Computed values

ZnInGaTe<sub>4</sub> (I-4, #82); SevenNet-l3i5 (machine-learned potential); elastic Debye temperature 172.4 K
rock-salt LaTe (Fm-3m, #225), yttrium-for-lanthanum substitution, 1-in-16 replacement; r2SCAN; density of states within about 0.4 eV of the Fermi level 0.681 states/eV per atom
MnCo<sub>3</sub> (P4/mmm, #123); r2SCAN; density of states within about 0.4 eV of the Fermi level 0.537 states/eV per atom; spin polarisation near the Fermi level -42.60 %; largest spin moment on one atom 3.340 μB [measured: Co0.75Mn0.25 (alloy, Fm-3m): ordered moment = 0.6 μB (for Co, average moment)]
MnPtSb (F-43m), neutral Mn vacancy, 24-atom cell, from the pure elements; r2SCAN (remark: doubtful: it includes the strain energy of another functional's geometry); defect formation energy 1.76 eV
Nowotny–Juza LiZnN; PBE; lattice constant a 4.926 Å [measured: a = 4.877 Å (fluorite type)]
NbWS4 (Pm), sheet, 2 layers; PBE+D3(BJ); cleavage energy 0.65 J/m²
rock-salt YO, (001) surface, 7.2 Å thick film; PBE; work function 2.70 eV
hcp Sc (P6<sub>3</sub>/mmc, #194), (0001) surface, 5.2 Å thick film; PBE; work function 3.35 eV [measured: Sc (P63/mmc): work function = 3.5 eV]
MoV<sub>4</sub>Si<sub>3</sub> (I4/mcm, #140); r2SCAN; energy of formation -0.55 eV per atom
Co<sub>2</sub>NiAl (I4/mmm, #139), cadmium-for-aluminum substitution, doped with 20% cadmium; PBEsol; density of states within about 0.4 eV of the Fermi level 1.189 states/eV per atom; spin polarisation near the Fermi level -64.43 %; net spin moment of the cell 15.79 μB; largest spin moment on one atom 1.414 μB
nickeline (NiAs) (P63/mmc), (11-20) surface, 3.6 Å film; LDA; density of states within about 0.4 eV of the Fermi level 0.522 states/eV per atom
AuPdSn<sub>2</sub> (P-3m1, #164), (11-20) surface, 4.2 Å thick film; r2SCAN+SOC (remark: doubtful: it includes the strain energy of another functional's geometry); surface energy 0.72 J/m²
Fe<sub>4</sub>CoPt<sub>5</sub> (P4/mmm, #123); PBEsol; net moment 1.51 μB per atom
NaO<sub>3</sub>Cl (P2<sub>1</sub>/m, #11), (001) surface, 12.4 Å thick film; HSE06@PBE; theoretical band gap 6.76 eV
MoN (P6<sub>3</sub>/mmc, #194), neutral molybdenum vacancy defect (site 1 of 2), in the nitrogen-rich limit, using a cell of 32 atoms; LAK (remark: doubtful: it includes the strain energy of another functional's geometry); defect formation energy -0.19 eV
HfZrC (Pmn21), (100) surface, 5.0 Å film; r2SCAN; density of states within about 0.2 eV of the Fermi level 0.648 states/eV per atom
GeSiCSn (P3m1, #156), (11-20) surface, 5.6 Å thick film; PBEsol; mean distance to the nearest neighbour 2.045 Å; distance between the film's outermost nuclei 4.667 Å; shortest distance between two atoms 1.769 Å
ordered Sr<sub>0.5</sub>Ca<sub>0.5</sub>F<sub>2</sub> (P4/mmm, #123); PBE+D3(BJ); elastic constant C44 26.36 GPa
NbW2S6, neutral S vacancy (next to 1 Nb and 2 W) in a sheet, 27-atom cell, from the pure elements; PBEsol; defect formation energy 3.22 eV
MgZnO2 (Ama2), (100) surface, 8.2 Å film; MACE-MPA-0 (machine-learned potential); surface energy 1.31 J/m²
chalcostibite CuSbS<sub>2</sub>; PBEsol; theoretical band gap 0.61 eV [measured: optical gap = 1.5 eV (surface oxidised to antimony oxide, optical measurements)]
YF<sub>3</sub> (Pm-3m, #221), manganese-for-yttrium substitution, 1-in-8 replacement; PBEsol; net spin moment of the cell 4 μB; largest spin moment on one atom 3.658 μB
epsilon-Cu<sub>3</sub>Sn (Pmmn, #59), (100) surface, 6.4 Å thick film; PBEsol; surface energy 1.10 J/m²
TaW<sub>3</sub>Ag (Cm, #8), (010) surface, 4.6 Å thick film; PBEsol; density of states within about 0.2 eV of the Fermi level 1.055 states/eV per atom